Computed values

| crystal | space group | system | measured | method | remark | energy of formation [eV per atom] |
|---|---|---|---|---|---|---|
| In2TeSe | R3m | ultrathin sheet, 1 layer | - | r2SCAN+D3(BJ) | doubtful: it includes the strain energy of another functional's geometry | -0.5 |
| In3YAs2Br6 | Fmmm | - | - | MACE-MPA-0 (machine-learned potential) | - | -0.8 |
| NbTaSc2O8 | Cm | - | - | revPBE | doubtful: it includes the strain energy of another functional's geometry | -2.9 |
| PdNi3Ge2Si2 | Pm | - | - | r2SCAN meta-GGA | doubtful: it includes the strain energy of another functional's geometry | -0.4 |
| CoRhFe2 | P4/mmm | - | - | PW91 | doubtful: it includes the strain energy of another functional's geometry | -0.1 |
| Sn2SeTe | P21/m | ultrathin sheet, 1 layer | - | r2SCAN+rVV10 | - | -0.2 |
| NbTi3N4 | Cmmm | - | - | DFT (PBEsol) | - | -1.8 |
| Al4GaP3As2 | R3m | - | - | WC | doubtful: it includes the strain energy of another functional's geometry | -0.5 |
| HfSnS4 | C2/m | sheet, 1 layer | - | PBE+D3(BJ) | - | -1.0 |
| InAlSc2Y2N6 | Cm | - | - | DFT (PBEsol) | - | -1.4 |
| CoSc2 | I4/mcm | - | formation enthalpy = -80.09 kJ/mol (powder, direct synthesis calorimetry) | SevenNet-l3i5 (machine-learned potential) | - | -0.3 |
| ScSbSe2Te | R3m | - | - | DFT-LDA | doubtful: it includes the strain energy of another functional's geometry | -0.9 |
| PtSnSe3S | - | ultrathin sheet | - | r2SCAN meta-GGA | - | -0.4 |
| GaAl2In2As5 | C2 | - | - | vdW-DF | - | -0.4 |
| Mo2ReO9 | P-3m1 | - | - | r2SCAN meta-GGA | - | -1.9 |
| GeO2 | P6322 | - | GeO2 (phase not stated): formation enthalpy = -580 kJ/mol (298 K) | MACE-MPA-0 (machine-learned potential) | - | -1.8 |
| MgCdSi2As4 | I-4 | - | - | r2SCAN meta-GGA | - | -0.3 |
| SnGe3 | R3m | - | - | DFT (PBEsol) | - | 0.0 |
| monoclinic InGaO3 | C2/m | - | - | DFT (PBE) | - | -1.6 |
| rutile-type CaBr2 | - | - | CaBr2 (Pnnm): formation enthalpy = -682.8 kJ/mol | DFT (PBEsol) | - | -2.3 |
| Al2In3Sb5 | Imm2 | - | - | PET-OMat-S (machine-learned potential) | - | -0.1 |
| TiNbGe2Si2 | C2 | - | - | DFT (PBEsol) | - | -0.6 |
| ZnCdO2 | Pmc21 | - | - | SevenNet-0 (machine-learned potential) | - | -1.2 |
| Ge4S3Se5 | C2 | - | - | DFT (PBEsol) | doubtful: it includes the strain energy of another functional's geometry | -0.2 |